First-principles data

Task: estimate the HSE06@PBE result for CaO6Sn2Sr in P4/mmm, No. 123 (at 6 GPa).
Answer: calculated direct band gap 4.827 eV

When unstrained ZrTiO4 (alloy, Pbcn) is measured, the band gap is 3.65 eV (diffuse reflectance at room temperature).
Q: What does PBEsol give for ZrTiO4 in C2/m (+2.4% uniaxial strain along [010])?
A: The calculated direct band gap is 3.342 eV.

Experimentally, MgZn2O3 (alloy, P63mc) has a band gap of 3.99 eV (film, optical transmission).
Task: estimate the HSE06 result for MgZn2O3 in I-4m2 (+2.4% biaxial strain in the (001) plane).
Answer: calculated direct band gap 3.098 eV

In the lab, SnO2 (rutile, P42/mnm) shows a band gap of 3.5 eV.
Task: estimate the LDA result for fluorite-type tin(IV) oxide.
Answer: calculated direct band gap 1.816 eV

As measured, unstrained Nb2O5 (orthorhombic T-phase, Pbam) has a band gap of 3.42 eV (powder, UV-vis spectroscopy).
Q: What does HSE06@PBE give for R-diniobium pentoxide (+1.5% uniaxial strain along [010])?
A: The calculated direct band gap is 4.848 eV.

Task: estimate the HSE06@PBE result for Ga8Se5S3 in P3m1.
Answer: calculated direct band gap 1.910 eV

Task: estimate the LDA result for an isolated sheet of SeTeW.
Answer: calculated direct band gap 1.337 eV

Q: What does LDA give for an isolated sheet of Hf2S3Se3Zr?
A: The calculated direct band gap is 0.592 eV.

Q: What does RPBE give for BiNbO6Pb2 in Amm2, No. 38 (remark: doubtful: it relaxed to a cell whose proportions differ from the given one's by over 8%)?
A: The calculated direct band gap is 2.130 eV.

Task: estimate the r²SCAN result for orthorhombic zinc silicon nitride (-0.5% biaxial strain in the (001) plane).
Answer: calculated direct band gap 4.218 eV

Task: estimate the PBEsol result for lead zirconate titanate 50/50 in P4mm, No. 99 (-1.2% biaxial strain in the (100) plane).
Answer: calculated direct band gap 1.889 eV

Measurements on unstrained NaBr (Fm-3m) find a band gap of 7.1 eV.
Q: What does GW (G0W0@LDA) give for sodium bromide in Fm-3m, No. 225 (on the lattice of AgBr)?
A: The calculated direct band gap is 6.887 eV.

Task: estimate the LDA result for Al2NP in P-6m2.
Answer: calculated direct band gap 0.592 eV

Task: estimate the PBE result for pyrochlore cadmium pyrotantalate.
Answer: calculated direct band gap 2.658 eV

Q: What does PBE0 give for calcite-type barium carbonate?
A: The calculated direct band gap is 6.904 eV.

Q: What does HSE06@PBE give for SrFCl in P4/nmm (on the lattice of BaFCl)?
A: The calculated direct band gap is 6.358 eV.

Task: estimate the LDA (VWN) result for GeBi2Sb2Te7 in P3m1.
Answer: calculated direct band gap 0.223 eV

Q: What does HSE06@PBE give for ordered CdSe0.5Te0.5 in P3m1, No. 156 (at 2 GPa)?
A: The calculated direct band gap is 1.060 eV.

Q: What does PBEsol0 give for BaO6SrZr2 in Pmm2, No. 25 (+1.5% uniaxial strain along [001])?
A: The calculated direct band gap is 5.938 eV.

Task: estimate the PBE0 result for Al4BiP2Sb in Pmm2, No. 25 (+2.4% uniaxial strain along [010]).
Answer: calculated direct band gap 1.431 eV

Measurements on BeTe (F-43m) find a smallest direct gap of 4.1 eV (298 K).
Q: What does PBE give for wurtzite BeTe in P63mc?
A: The calculated direct band gap is 2.736 eV.

Task: estimate the HSE03 result for marcasite FeS2 in Pnnm.
Answer: calculated direct band gap 2.762 eV

Task: estimate the HSE06@PBE result for CaMg2Sb2 in P-3m1, No. 164 (-1.5% biaxial strain in the (0001) plane).
Answer: calculated direct band gap 2.338 eV

Task: estimate the HSE06@PBE result for ordered Hf0.5Zr0.5Cl4 in P2, No. 3 (-1.5% biaxial strain in the (001) plane).
Answer: calculated direct band gap 5.205 eV

Task: estimate the HSE06@PBE result for GeO8SiZn4 in I-4, No. 82 (-0.75% uniaxial strain along [001]).
Answer: calculated direct band gap 4.362 eV

Experiment gives unstrained AlAs (F-43m) a smallest direct gap of 3.13 eV (Γ point).
Task: estimate the PBE0@PBE result for B3 aluminium arsenide (+1.6% biaxial strain in the (110) plane).
Answer: calculated direct band gap 3.111 eV

Q: What does PBE give for CuOSY in Pmm2, No. 25 (remark: doubtful: the gap is so narrow that the bands may be crossed or inverted)?
A: The calculated direct band gap is 0.434 eV.

Q: What does PBEsol give for C2HfO8Ti in I-4m2, No. 119 (at 1.5 GPa)?
A: The calculated direct band gap is 2.322 eV.

Q: What does HSE06@PBE give for BiSbSe3 in Cm, No. 8 (remark: doubtful: the step to a band edge, which was taken from another method's bands, may not hold here)?
A: The calculated direct band gap is 0.519 eV.

As measured, PbSe0.5Te0.5 (alloy, Fm-3m) has a band gap of 0.3 eV (300 K, optical gap).
Task: estimate the PBE0@PBE result for ordered PbSe0.5Te0.5 in R-3m, No. 166.
Answer: calculated direct band gap 1.303 eV

Experimentally, unstrained Se (P3221) has a smallest direct gap of 1.95 eV (at an unstated temperature).
Q: What does HSE06 give for elemental selenium in P3121, No. 152 (-1% biaxial strain in the (0001) plane)?
A: The calculated direct band gap is 1.054 eV.

As measured, Ga0.25Al0.75N (alloy, wurtzite, P63mc) has a band gap of 5.25 eV (film, 300 K, deep-UV photoluminescence).
Task: estimate the HSE06@PBE result for ordered Ga0.25Al0.75N in Cm, No. 8 (-0.5% biaxial strain in the (001) plane).
Answer: calculated direct band gap 4.910 eV